orthorhombic Sc3CoB2C2 in Imm2, +1% (010) biaxial strain | PBEsol | average volume per atom 12 Å³/atom
hexagonal TiTaN2 in P-6m2, at 2 GPa | PBEsol | average volume per atom 10 Å³/atom
trigonal Zn2SSe in P3m1, -0.8% (0001) biaxial strain | PET-OMat-S (machine-learned potential) | average volume per atom 22 Å³/atom
Zr2Fe in I4/mcm, +1% uniaxial strain along [100] | PBEsol | average volume per atom 18 Å³/atom; vs measured: unstrained Zr2Fe (I4/mcm): volume = 19.01 Å³/atom (diffraction)
Pt5S4 in P21/c | PET-OMAD-S (machine-learned potential) | average volume per atom 16 Å³/atom
orthorhombic Ge7Sn in Amm2 | PBEsol | average volume per atom 24 Å³/atom
Cs2O6IBr in Cm, -1% biaxial strain in the (001) plane | SevenNet-0 (machine-learned potential) | average volume per atom 22 Å³/atom
tetragonal Ga3As2Sb in I-4m2 | r²SCAN | average volume per atom 25 Å³/atom
B2 LiAg | CHGNet 0.3.0 (machine-learned potential) | average volume per atom 16 Å³/atom; vs measured: volume = 15.90 Å³/atom (diffraction)
In3AlPAs3 in P3m1 | GFN1-xTB (tight binding) | average volume per atom 26 Å³/atom
tetragonal In2AsP in P-4m2, -1% uniaxial strain parallel to [001] | GFN1-xTB (tight binding) | average volume per atom 27 Å³/atom
rock-salt InN in Fm-3m, -0.75% biaxial strain in the (001) plane | PBEsol | average volume per atom 12 Å³/atom; vs measured: unstrained InN (P63mc): volume = 15.39 Å³/atom (diffraction)
Sr6CN2Se in P4/mmm | PBE | average volume per atom 26 Å³/atom
orthorhombic IrCo2NiAl4 in Pmmm | MACE-MPA-0 (machine-learned potential) | average volume per atom 12 Å³/atom
orthorhombic SnReO5 in Amm2 | LDA (remark: doubtful) | average volume per atom 14 Å³/atom
ScInN2 in R-3m | PBE | average volume per atom 12 Å³/atom
orthorhombic ZrTaTi2Si4 in Cmmm | PET-MAD-S 1.6 (machine-learned potential) | average volume per atom 16 Å³/atom
monoclinic RuPdGe2 in P21 | LDA | average volume per atom 14 Å³/atom
rhombohedral GaAlP2 in R3m | LDA | average volume per atom 20 Å³/atom
Al2Zr2O7 in C2/m | MACE-MPA-0 (machine-learned potential) | average volume per atom 13 Å³/atom
B2 PdMg | LDA | average volume per atom 15 Å³/atom; vs measured: volume = 15.78 Å³/atom (diffraction)
Ru2PtNi in P2/m | MACE-MPA-0 (machine-learned potential) | average volume per atom 14 Å³/atom
trigonal CdZnS2 in P3m1, -3.6% uniaxial strain parallel to [0001] | PET-OMat-S (machine-learned potential) | average volume per atom 23 Å³/atom
monoclinic WReS2Se2 in Pm, +3% (001) biaxial strain | LDA | average volume per atom 19 Å³/atom